Task: estimate the r2SCAN+D3(BJ) result for Sc3SbSTe5 (space group R3m).
Answer: formation energy -1.19 eV per atom

Q: What does r2SCAN-L give for Mg2As2O7 (space group P-1)?
A: The volume is 11.9 Å³ per atom.
In the lab, Mg2As2O7 (C2/m) shows a volume of 11.77 Å³/atom (diffraction).

Q: What does HSE give for the beryllium mercury telluride BeHg6Te7 (space group R3)?
A: The formation energy is -0.29 eV per atom.

Q: What does MACE-MPA-0 (machine-learned potential) give for Ni7PdIn4 intermetallic (space group P-6m2) (remark: without LO-TO splitting)?
A: The highest zone-center phonon frequency is 234 cm⁻¹.

Q: What does LAK give for SrNbPO2 (space group P4/mmm)?
A: The density of states within about 0.2 eV of the Fermi level is 0.058 states/eV per atom.

Q: What does PBEsol+D3 give for naphthalene (C10H8)?
A: The calculated smallest direct gap is 3.158 eV.
Experiment gives C10H8 (P21/c) a band gap of 5.0 eV (lower end of the quoted range of measured gaps).

Task: estimate the r²SCAN result for ordered Cd0.25Mg0.75S0.625Te0.375 (space group P3m1) (+1% biaxial strain parallel to (0001), zero out-of-plane strain).
Answer: mean electron effective mass 0.29 electron masses

Q: What does CHGNet 0.3.0 (machine-learned potential) give for PdPt5 intermetallic (space group C2/m) (-2.25% uniaxial deformation along [010], cell otherwise fixed)?
A: The energy relative to the unstrained cell is 7.573 meV/atom and the uniaxial stress, positive in tension is -6.994 GPa.

Q: What does GGA-PBEsol give for Sr12Si3GeO4 (space group Pm) (+3% uniaxial strain along [001])?
A: The hole mass (harmonic mean over directions) is 0.155 m_e, the energy relative to the unstrained cell is 4.701 meV/atom and the uniaxial stress, positive in tension is 1.969 GPa.

Q: What does GGA-PBEsol give for chalcopyrite AgInS2 (space group I-42d) (+0.75% biaxial strain in the (001) plane)?
A: The energy relative to the unstrained cell is 0.382 meV/atom and the mean in-plane stress, positive in tension is 0.339 GPa.

Q: What does PBE0 give for ordered SnPbS0.5Se1.5 (space group P3m1) (at 4.5 GPa)?
A: The calculated smallest direct gap is 1.547 eV.

Task: estimate the r²SCAN result for the iridium cobalt ruthenium silicide IrCo2RuSi4 (space group Pmmm) (at 5 GPa).
Answer: longest distance from Si to its first shell of neighbours 2.691 Å and change in volume -1.860 %

Task: estimate the r²SCAN result for NaTaF6 (sodium hexafluorotantalate) (space group P4_2/mcm).
Answer: volume 13.7 Å³ per atom

Q: What does HSE06+D3(BJ) give for C8H12N4 (space group P-1)?
A: The calculated band gap is 4.84 eV.

Task: estimate the vdW-DF2 result for ScRuZn5 (space group P4/mmm).
Answer: volume 18.3 Å³ per atom

Q: What does GGA-PBEsol give for a sheet of ordered SnSe0.75Te0.25 (biaxially strained in plane by +2.25%)?
A: The mean electron effective mass is 0.13 electron masses.

Task: estimate the HSE result for AlSiO3 (space group P-31m) (under uniaxial strain of -1% in the [1-100] direction) (remark: doubtful).
Answer: mean electron effective mass 2.42 electron masses

Q: What does r²SCAN give for monoclinic CaGe2O5 ([100], [010] shear strain component = +3.6%)?
A: The hole mass (harmonic mean over directions) is 2.714 m_e, the energy relative to the unstrained cell is 2.545 meV/atom and the shear stress is 1.978 GPa.

Q: What does r²SCAN give for the rubidium uranium bromide Rb2UBr6 (space group Fm-3m) (+4.5% biaxial strain parallel to (001), zero out-of-plane strain)?
A: The net magnetic moment is 0.22 μB per atom.

Q: What does vdW-DF2 give for Co2SSe (space group I-42d)?
A: The volume is 18.3 Å³ per atom.

Q: What does GGA-PBEsol give for ordered In0.2Ga0.4Al0.4P (space group Imm2) (remark: doubtful: it relaxed to a cell whose proportions differ from the given one's by over 8%)?
A: The energy relative to the I-4m2 order is -1.160 meV/atom.

Task: estimate the PBEsol+DMFT result for Mn2Fe3Al4 intermetallic (space group P-3m1) (at 8 GPa).
Answer: largest lasting moment of a d shell in the paramagnet 1.645 μB, largest instantaneous moment of a d shell 2.381 μB and mass enhancement of the quasiparticles 2.902

Task: estimate the DFT-LDA result for ScOF (scandium oxide fluoride) (space group Pmmn) (remark: doubtful: it includes the strain energy of another functional's geometry).
Answer: formation energy -4.04 eV per atom

Q: What does GGA-PBEsol give for AuCuNiSn intermetallic (space group Ama2)?
A: The formation energy is -0.09 eV per atom.